Simulation summary

[GGA-PBEsol] beta-HgS (F-43m) (remark: without LO-TO splitting): ω_max(Γ) = 176 1/cm; vs observed: HgS (F-43m): highest zone-centre phonon = 177 cm⁻¹ (film, optical spectra)
[GGA-PBE] ZrGeSi4N8 (Pm): effective mass of electrons = 0.66 mₑ
[MACE-MPA-0 (machine-learned potential)] AlGa2NAs2 (Pm): bulk elastic modulus = 71 GPa
[GGA-PBE] Pt2Ni2GeSi3 (Pm): average volume per atom = 14.2 Å³ per atom
[SevenNet-l3i5 (machine-learned potential)] NbZrHf2O8 (Amm2): bulk elastic modulus = 167 GPa
[DFT-LDA] CuAl (P-6m2), -2.25% uniaxial strain along [0001]: minimum optical phonon frequency ω_min at the Γ point (imaginary modes negative) = 195.5 1/cm
[rev-vdW-DF2] Ge2Ga2Se5 (P-3m1), at 2 GPa: a = 3.805 Å, unit-cell edge length c = 15.31 Å, ρ_calc = 5.875 g/cm³, mean nearest-neighbor separation = 2.635 Å, minimum first-shell coordination distance d_min of Ga = 2.512 Å, first-shell Ga bond distance (max.) = 2.820 Å
[PET-OMat-S (machine-learned potential)] ordered Sn0.375Si0.625 (R3m): heat of formation = 0.16 eV atom⁻¹
[GGA-PBE] ordered In0.6Al0.4As (Cm): computed minimum direct energy gap = 0.252 eV
[GGA-PBEsol] ordered In0.5Ga0.5P0.5Sb0.5 (P3m1), +2% biaxial strain in the (0001) plane: average volume per atom = 27.8 Å³ per atom
[PBE0@PBE] LiHNb2O6 (R3), at 6 GPa: computed energy band gap = 5.56 eV
[DFT-LDA] TaS2 (P-3m1), on the lattice of HfS2: minimum optical phonon frequency ω_min at the Γ point (imaginary modes negative) = 139.8 1/cm
[GGA-PBE] WHf3S4Te4 (P3m1): computed energy band gap = 0.00 eV
[PBEsol+U] CuLiS (F-43m), at 12 GPa: computed minimum direct energy gap = 2.046 eV
[DFT-LDA] ordered ZnSe0.5Te0.5 (P3m1) (remark: doubtful: it includes the strain energy of another functional's geometry): heat of formation = -0.46 eV atom⁻¹
[GGA-PBEsol] BiCuO3 (R-3c) (remark: doubtful): density of electronic states g(E) within roughly 0.2 eV on either side of the Fermi level = 0.429 states/eV per atom